Calculated properties

PBEsol predicts that Ni2PdPt (space group C2/m, No. 12) (ε_[100] = +1%, uniaxial) has an a of 8.574 angstrom, a b of 2.662 angstrom, a lattice parameter c of 4.603 angstrom, a calculated density of 13.48 g/cc, an average distance from each atom to its closest neighbor of 2.595 angstrom and a shortest center-to-vertex distance in the Pd coordination polyhedron of 2.614 angstrom. r2SCAN gives Hf8C3N3 (space group C2/m, No. 12) ((001) in-plane biaxial strain of -2%) an a of 10.05 angstrom, a b of 4.468 angstrom, a lattice parameter c of 9.204 angstrom, a calculated density of 13.41 g/cc, an average distance from each atom to its closest neighbor of 2.214 angstrom and a shortest center-to-vertex distance in the Hf coordination polyhedron of 2.168 angstrom. rev-vdW-DF2 gives Sc2Ge2Te5 (space group P-3m1, No. 164) (ε_[11-20] = +1.2%, uniaxial) an a of 4.174 angstrom, a lattice parameter c of 17.00 angstrom, a calculated density of 5.611 g/cc, an average distance from each atom to its closest neighbor of 2.916 angstrom, a shortest center-to-vertex distance in the Te coordination polyhedron of 2.843 angstrom and a maximum distance from Te to its first-shell neighbors of 3.076 angstrom. PBE predicts that Ti3Pt (space group Pm-3n) (-1.5% uniaxial strain along [111]) has an a of 5.033 angstrom, a calculated density of 8.825 g/cc, an average distance from each atom to its closest neighbor of 2.586 angstrom, a shortest center-to-vertex distance in the Ti coordination polyhedron of 2.517 angstrom, a maximum distance from Ti to its first-shell neighbors of 3.094 angstrom and an average transverse strain of 0.543 %. Measurements on unstrained Ti3Pt (A15, Pm-3n) find a = 5.032 Å. PBEsol gives AgSbS2 (space group Pmmm, No. 47) ((001) in-plane biaxial strain of +2.4%) an a of 3.592 angstrom, a b of 3.845 angstrom, a lattice parameter c of 7.080 angstrom, a calculated density of 4.989 g/cc, an average distance from each atom to its closest neighbor of 2.501 angstrom and a shortest center-to-vertex distance in the Sb coordination polyhedron of 2.701 angstrom. Experiment gives unstrained AgSbS2 (miargyrite, C2/c) a density of 5.19 g/cm³. PBE predicts that TiZnO3 (space group Pna21, No. 33) ((001) in-plane biaxial strain of +3%) has an a of 5.507 angstrom, a b of 5.240 angstrom, a lattice parameter c of 7.495 angstrom, a calculated density of 4.951 g/cc, an average distance from each atom to its closest neighbor of 1.904 angstrom and a perpendicular strain ε⊥ along the (001) normal of -2.322 %. In the lab, unstrained TiZnO3 (R-3) shows a density of 5.12 g/cm³ (298 K). PBE+D3(BJ) predicts that GaInS2 (space group P-6m2, No. 187) has an a of 3.729 angstrom, a lattice parameter c of 15.79 angstrom, a calculated density of 4.344 g/cc and an average distance from each atom to its closest neighbor of 2.441 angstrom. PBEsol predicts that Sn3SiO8 (space group C2/m, No. 12) has an a of 9.124 angstrom, a b of 6.169 angstrom, a lattice parameter c of 4.672 angstrom, a calculated density of 6.468 g/cc, an average distance from each atom to its closest neighbor of 1.905 angstrom and an angle between the a and c axes of the conventional cell of 90.12 °. PBE predicts that Si2CGe (space group P3m1) has an a of 3.480 angstrom, a lattice parameter c of 11.81 angstrom, a calculated density of 3.773 g/cc, an average distance from each atom to its closest neighbor of 2.068 angstrom, a shortest center-to-vertex distance in the C coordination polyhedron of 1.901 angstrom and a maximum distance from C to its first-shell neighbors of 2.083 angstrom. PBE predicts that Li2MgSb2O7 (space group I4/mmm) (at 9 GPa) has an a of 3.881 angstrom, a lattice parameter c of 17.31 angstrom, a calculated density of 5.014 g/cc, an average distance from each atom to its closest neighbor of 1.999 angstrom, a shortest center-to-vertex distance in the O coordination polyhedron of 1.912 angstrom and a maximum distance from O to its first-shell neighbors of 1.997 angstrom. PBEsol predicts that Ga3AlO6 (space group R3) has an a of 4.950 angstrom, a lattice parameter c of 13.35 angstrom, a calculated density of 5.842 g/cc and an average distance from each atom to its closest neighbor of 1.909 angstrom. PBEsol gives Ni4TiAs2 (space group P42/mnm, No. 136) (ε_[110] = -1.5%, uniaxial) an a of 6.827 angstrom, a lattice parameter c of 3.738 angstrom, a calculated density of 8.245 g/cc, an average distance from each atom to its closest neighbor of 2.358 angstrom, a shortest center-to-vertex distance in the Ni coordination polyhedron of 2.289 angstrom and a maximum distance from Ni to its first-shell neighbors of 2.560 angstrom. rev-vdW-DF2 gives PdSeS (space group Pca21, No. 29) ((010) in-plane biaxial strain of +1.5%) an a of 5.770 angstrom, a b of 7.102 angstrom, a lattice parameter c of 5.859 angstrom, a calculated density of 6.016 g/cc, an average distance from each atom to its closest neighbor of 2.310 angstrom and a shortest center-to-vertex distance in the S coordination polyhedron of 2.274 angstrom. PBE predicts that ZrHf7C8 (space group C2/m, No. 12) has an a of 10.43 angstrom, a b of 4.664 angstrom, a lattice parameter c of 9.329 angstrom, a calculated density of 11.76 g/cc, an average distance from each atom to its closest neighbor of 2.328 angstrom and an angle between the a and c axes of the conventional cell of 116.6 °. PBE predicts that Ag2CuSn (space group Pmm2) has an a of 4.718 angstrom, a b of 5.988 angstrom, a lattice parameter c of 5.074 angstrom, a calculated density of 9.222 g/cc, an average distance from each atom to its closest neighbor of 2.876 angstrom and a shortest center-to-vertex distance in the Ag coordination polyhedron of 2.857 angstrom. r2SCAN gives PbSn4S2Te3 (space group I4mm) an a of 4.396 angstrom, a lattice parameter c of 31.62 angstrom, a calculated density of 6.136 g/cc and an average distance from each atom to its closest neighbor of 2.876 angstrom. PBEsol predicts that rocksalt PbTe (P = 3 GPa) has an a of 6.320 angstrom, a calculated density of 8.810 g/cc, an average distance from each atom to its closest neighbor of 3.160 angstrom, a shortest center-to-vertex distance in the Pb coordination polyhedron of 3.160 angstrom, a maximum distance from Pb to its first-shell neighbors of 3.160 angstrom and a volume strain εV of -5.654 %. Experimentally, PbTe (Fm-3m) at ambient pressure has a = 6.462 Å (298 K). Experimentally, PbTe (altaite, Fm-3m) at ambient pressure has a density of 8.164 g/cm³ (293 K). LDA predicts that PbFe2SrO6 (space group P4/mmm, No. 123) (P = 8 GPa) has an a of 3.711 angstrom, a lattice parameter c of 7.426 angstrom, a calculated density of 8.158 g/cc, an average distance from each atom to its closest neighbor of 2.005 angstrom, a shortest center-to-vertex distance in the Sr coordination polyhedron of 2.611 angstrom and a maximum distance from Sr to its first-shell neighbors of 2.624 angstrom. r2SCAN gives a two-dimensional crystal of W3S5Se (+0.75% uniaxial strain along the shortest lattice vector) an a of 3.229 angstrom, a b of 16.61 angstrom, an average distance from each atom to its closest neighbor of 2.420 angstrom, a height difference Δz between the highest and lowest atoms of 3.290 angstrom, a shortest center-to-vertex distance in the S coordination polyhedron of 2.401 angstrom and a maximum distance from S to its first-shell neighbors of 2.420 angstrom. LDA gives NaKH4N2 (space group Pm, No. 6) (P = 3 GPa) an a of 4.054 angstrom, a b of 3.368 angstrom, a lattice parameter c of 5.564 angstrom, a calculated density of 2.061 g/cc and an average distance from each atom to its closest neighbor of 1.393 angstrom. rev-vdW-DF2 gives Ge2Ga2Te5 (space group P-3m1, No. 164) ((0001) in-plane biaxial strain of +1%) an a of 4.163 angstrom, a lattice parameter c of 16.40 angstrom, a calculated density of 6.224 g/cc, an average distance from each atom to its closest neighbor of 2.852 angstrom, a shortest center-to-vertex distance in the Ga coordination polyhedron of 2.760 angstrom and a maximum distance from Ga to its first-shell neighbors of 3.100 angstrom. r2SCAN gives Mo2WSi6 (space group C222, No. 21) (ε_[001] = -0.8%, uniaxial) an a of 4.596 angstrom, a b of 7.956 angstrom, a lattice parameter c of 6.536 angstrom, a calculated density of 7.562 g/cc, an average distance from each atom to its closest neighbor of 2.542 angstrom and a shortest center-to-vertex distance in the Si coordination polyhedron of 2.532 angstrom. PBEsol gives Ni2FeMn (space group Pmmm, No. 47) an a of 2.477 angstrom, a b of 3.534 angstrom, a lattice parameter c of 4.949 angstrom, a calculated density of 8.745 g/cc and an average distance from each atom to its closest neighbor of 2.458 angstrom. rev-vdW-DF2 predicts that MnVN2Br2 (space group P-6m2) (+1.5% biaxial strain in the (0001) plane) has an a of 3.365 angstrom, a lattice parameter c of 10.71 angstrom, a calculated density of 4.644 g/cc, an average distance from each atom to its closest neighbor of 2.131 angstrom, a shortest center-to-vertex distance in the Br coordination polyhedron of 2.615 angstrom and a maximum distance from Br to its first-shell neighbors of 2.615 angstrom. PBEsol predicts that VTaSe5 (space group I4mm, No. 107) (P = 3 GPa) has an a of 6.577 angstrom, a lattice parameter c of 10.94 angstrom, a calculated density of 4.399 g/cc, an average distance from each atom to its closest neighbor of 2.291 angstrom, a shortest center-to-vertex distance in the Se coordination polyhedron of 2.222 angstrom and a maximum distance from Se to its first-shell neighbors of 2.424 angstrom. r2SCAN predicts that NbTa3C4 (space group C2/m, No. 12) ((001) in-plane biaxial strain of +1%) has an a of 10.59 angstrom, a b of 3.191 angstrom, a lattice parameter c of 5.449 angstrom, a calculated density of 12.52 g/cc, an average distance from each atom to its closest neighbor of 2.229 angstrom and a shortest center-to-vertex distance in the Ta coordination polyhedron of 2.223 angstrom. r2SCAN gives Zn2As2O7 (space group C2/m) (-1% uniaxial strain along [010]) an a of 6.671 angstrom, a b of 8.397 angstrom, a lattice parameter c of 4.826 angstrom, a calculated density of 4.977 g/cc, an average distance from each atom to its closest neighbor of 1.748 angstrom and a shortest center-to-vertex distance in the O coordination polyhedron of 1.683 angstrom. LDA gives TaLi2SbO6 (space group R3, No. 146) ((0001) in-plane biaxial strain of -0.5%) an a of 5.058 angstrom, a lattice parameter c of 13.66 angstrom, a calculated density of 6.793 g/cc, an average distance from each atom to its closest neighbor of 1.942 angstrom, a shortest center-to-vertex distance in the Sb coordination polyhedron of 1.954 angstrom and a maximum distance from Sb to its first-shell neighbors of 1.998 angstrom. rVV10 predicts that PbZnSe2 (space group P4mm, No. 99) (P = 2 GPa) has an a of 5.103 angstrom, a lattice parameter c of 3.910 angstrom, a calculated density of 7.021 g/cc, an average distance from each atom to its closest neighbor of 2.714 angstrom and a mean distance d_avg of the 4 nearest atoms from the Zn site of 2.552 angstrom. r2SCAN gives Ru4AsP (space group P4mm, No. 99) an a of 3.809 angstrom, a lattice parameter c of 5.868 angstrom, a calculated density of 9.954 g/cc and an average distance from each atom to its closest neighbor of 2.300 angstrom. LDA gives TiPbO3 (space group P4mm, No. 99) an a of 3.865 angstrom, a lattice parameter c of 4.030 angstrom, a calculated density of 8.358 g/cc, an average distance from each atom to its closest neighbor of 2.001 angstrom, a shortest center-to-vertex distance in the O coordination polyhedron of 1.794 angstrom and a maximum distance from O to its first-shell neighbors of 1.952 angstrom. In experiments on TiPbO3 (P4mm), a = 3.902, c = 4.156 Å (tetragonal perovskite, single crystal, 298 K, neutron diffraction) and the density is 7.96 g/cm³. PBEsol predicts that β-SrSi2 (space group I41/amd, No. 141) has an a of 4.398 angstrom, a lattice parameter c of 13.76 angstrom, a calculated density of 3.589 g/cc, an average distance from each atom to its closest neighbor of 2.605 angstrom, a shortest center-to-vertex distance in the Si coordination polyhedron of 2.324 angstrom and a maximum distance from Si to its first-shell neighbors of 2.466 angstrom. In experiments on it, a = 4.429, c = 13.842 Å (diffraction) and the density is 3.51 g/cm³ (α-ThSi2 type, high-pressure high-temperature synthesised form, X-ray diffraction).